DFT results

rhombohedral LaOF by DFT (r2SCAN) => calculated smallest direct gap 4.879 eV
MoW$_{3}$S$_{8}$ (P$\bar{6}$m2) by HSE06@PBE => calculated band gap 1.43 eV; vs experimental value: Mo0.25W0.75S2 (alloy, P63/mmc): optical gap 1.9 eV (1 layer, reflectance contrast at room temperature)
Sn$_{3}$Pb$_{2}$BaO$_{9}$ (P4/mmm), uniaxially strained by +3% along [110] by DFT (PBEsol) => lattice constant a 4.137 Å, lattice constant c 12.19 Å, density 8.376 g/cm³, mean distance to the nearest neighbour 2.211 Å, shortest distance from O to its first shell of neighbours 2.019 Å, longest distance from O to its first shell of neighbours 2.069 Å
Ti$_{3}$P$_{2}$S$_{3}$ (P$\bar{6}$2m), ε$_{biax}$ = -0.5% in the (0001) plane by DFT (PBE) => lattice constant a 6.759 Å, lattice constant c 3.401 Å, density 3.723 g/cm³, mean distance to the nearest neighbour 2.437 Å, shortest distance from P to its first shell of neighbours 2.679 Å, longest distance from P to its first shell of neighbours 2.679 Å